Simulation summary

K2B4O7 [P-1] / PBE0 / lattice constant a 6.508 Å / lattice constant b 9.697 Å / lattice constant c 10.436 Å / cell angle α 89.15 degrees / cell angle β 77.39 degrees / cell angle γ 78.95 degrees
α-Na2B4O7 / GGA-PBEsol / lattice constant a 6.555 Å / lattice constant b 8.673 Å / lattice constant c 10.528 Å / cell angle α 93.16 degrees / cell angle β 94.51 degrees
perite PbBiO2Cl / r²SCAN / lattice constant a 5.649 Å / lattice constant b 12.501 Å / lattice constant c 5.592 Å; vs measured: a = 5.627, b = 12.425, c = 5.575 Å (diffraction, on the paper's own axes)
CdSiP2 chalcopyrite / GGA-PBEsol / lattice constant a 5.644 Å / lattice constant c 10.497 Å; vs measured: a = 5.678, c = 10.423 Å (tetragonal)
barite-type BaCrO4 / GGA-PBEsol / lattice constant a 9.033 Å / lattice constant b 5.478 Å / lattice constant c 7.278 Å; vs measured: a = 9.103, b = 5.526, c = 7.337 Å (diffraction, on the paper's own axes)
LaOs4Sb12 [Im-3] / HSEsol / lattice constant a 9.245 Å; vs measured: a = 9.303 Å (X-ray diffraction)
TiCl4 [P21/c] / optB86b-vdW / lattice constant a 9.602 Å / lattice constant b 6.439 Å / lattice constant c 9.618 Å / cell angle β 102.09 degrees
RbAuCl4 [C2/c] / rVV10 / lattice constant a 12.205 Å / lattice constant b 5.765 Å / lattice constant c 9.859 Å / cell angle β 101.39 degrees; vs measured: b = 5.902 Å (crystal structure determination, on the paper's own axes)
pyrite-type SiP2 [Pa-3] / RPBE / lattice constant a 5.774 Å; vs measured: a = 5.681 Å (diffraction)
Re3B [Cmcm] / r²SCAN / lattice constant a 2.897 Å / lattice constant b 9.341 Å / lattice constant c 7.279 Å; vs measured: a = 2.89, b = 9.313, c = 7.258 Å (diffraction, on the paper's own axes)
A15 V3Ir [Pm-3n] / LAK / lattice constant a 4.802 Å; vs measured: a = 4.79 Å (A15)
Er3Al5O12 [Ia-3d] / LDA / lattice constant a 11.805 Å; vs measured: a = 11.993 Å (garnet)